Simulation summary

Formula  Space group  Case  expt.  Theory  Result
SnGe₂As₂  P3̄m1  -  -  r2SCAN  mean atomic volume 26.7 Å³ per atom
corundum-type vanadium(III) oxide  -  -  V2O3 (C2/c): band gap 0.6 eV (at an unstated temperature)  r2SCAN+U  calculated min. direct gap 0.74 eV
EuBa₂AsO₆  Fm3̄m  -  -  r2SCAN  ΔEf -2.64 eV per atom
Mo₂Ca₅As₄S₂  C2/m  -  -  r2SCAN  mean atomic volume 24.4 Å³ per atom
intermetallic VOs₂  Pnma  -  -  r2SCAN  ΔEf -0.13 eV per atom
Cs3IO4  Imm2  -  -  HSE06  calculated min. direct gap 3.48 eV
NiMnS₂ (nickel manganese sulfide)  R3m  -  -  r2SCAN  ΔEf -0.72 eV per atom
NiCoS₄ (nickel cobalt sulfide)  P2₁/c  -  -  PBE  magnetic moment 0.00 μB/atom
Sr(N3)2  Fd-3m  -  -  HSE06  calculated min. direct gap 5.59 eV
RaTiO₃ (radium titanium oxide)  Pm3̄m  -  -  an optimally tuned hybrid (PBE-based)  tuned amount of Fock exchange in the short range 19.9 %; spread of the Wannier function used for tuning 1.81 Å²
beta-YF3-type gadolinium trifluoride  -  -  density 7.05 g/cm³  r2SCAN  density 7.08 g/cm^3; E_hull (compound itself excluded from the hull) -1056 meV per atom; E_coh 6.08 eV per atom
PSF3  Pnma  -  -  r2SCAN+D4  mean atomic volume 18.6 Å³ per atom
K₃Ni₂F₈ (potassium nickel fluoride)  Amm2  -  -  r2SCAN+U  calculated E_gap 0.41 eV
CrSCl (chromium sulfide chloride)  Pmma  transition: Néel  -  r2SCAN+rVV10 fit to orders, mean field  mean-field T_N from exchange constants fitted to magnetic orderings 680 K
black dioptase (copper metasilicate)  -  -  volume 15.50 Å³/atom (diffraction)  r2SCAN  mean atomic volume 15.6 Å³ per atom
SrCoTe₂O₆  P2₁/c  -  -  r2SCAN+U  ΔEf -1.66 eV per atom
Cs₂BiCrF₆ (cesium bismuth chromium fluoride)  I4/mmm  -  -  r2SCAN+U  magnetic moment 0.00 μB/atom
intermetallic TiNiAl₂  Cmcm  -  -  r2SCAN  B0 140 GPa
β-sodium trioxovanadate(V)  Pnma  -  -  r2SCAN  E_hull (compound itself excluded from the hull) 25 meV per atom
K5CoO2Te  P4/mmm  -  -  r2SCAN+rVV10  mean atomic volume 28.2 Å³ per atom
Li2CrI4  C2/m  -  -  r2SCAN+rVV10  magnetic moment 0.00 μB/atom
intermetallic BaCaBi  P6₃/mmc  -  -  r2SCAN  mean atomic volume 36.1 Å³ per atom
Bi₂MnFeO₆ (bismuth manganese iron oxide)  C2/m  -  -  r2SCAN+U  ΔEf -1.60 eV per atom
Mn₂Fe₃Ti₃O₁₂ (manganese iron titanium oxide)  P1  -  -  r2SCAN+U  saturation magnetisation μ_0M_s 0.00 T; energy of the lowest non-ferromagnetic order relative to the ferromagnetic state -79 meV per magnetic atom
LaCo₁₂B₆ (lanthanum cobalt boride)  R3̄m  -  ordered moment 0.84 μB (for Co, 2 K, 18h site, conical structure, neutron diffraction), saturation moment per atom 0.285 μB (5 K, at 5 T)  r2SCAN  largest atom-resolved magnetic moment 1.34 Bohr magnetons; saturation magnetisation μ_0M_s 0.59 T; absolute DOS spin polarization at EF 26 %
Na₄AgBr₅ (sodium silver bromide)  I4/mmm  -  -  r2SCAN+rVV10  mean atomic volume 25.0 Å³ per atom
Cs₄BiBr₃ (cesium bismuth bromide)  C2/m  -  -  r2SCAN+rVV10  ΔEf -1.64 eV per atom
Na₂AuH₆ (sodium gold hydride)  Fm3̄m  -  -  r2SCAN  density 4.37 g/cm^3; E_hull (compound itself excluded from the hull) 138 meV per atom; E_coh 2.21 eV per atom; DOS at the Fermi level 0.13 per eV per atom
L10 IrTi  -  -  -  PBE  density 13.20 g/cm^3; E_hull (compound itself excluded from the hull) -80 meV per atom; E_coh 7.16 eV per atom; DOS at the Fermi level 1.06 per eV per atom
Te (tellurium)  I4/mmm  -  Te (amorphous): formation enthalpy 2.7 kcal/mol (298 K, relative to crystalline Te)  PBE  ΔEf 0.13 eV per atom
HfSiTe (hafnium silicon telluride)  P4/nmm  -  volume 21.84 Å³/atom (diffraction)  r2SCAN  mean atomic volume 23.0 Å³ per atom
K₂Ta₃Cl₉ (potassium tantalum chloride)  C2/m  -  -  rev-vdW-DF2  magnetic moment 0.00 μB/atom